DFT results

We ran r²SCAN on Pb3SeTe2 (space group P3m1) and found that its V/N is 43.1 A^3/atom.
When LaB6 (space group Pm-3m, no. 221) (biaxially strained by -2% in the (111) plane) is calculated with PBEsol, the V/N is 9.8 A^3/atom. Experimentally, unstrained LaB6 (Pm-3m) has a volume of 10.26 Å³/atom (diffraction).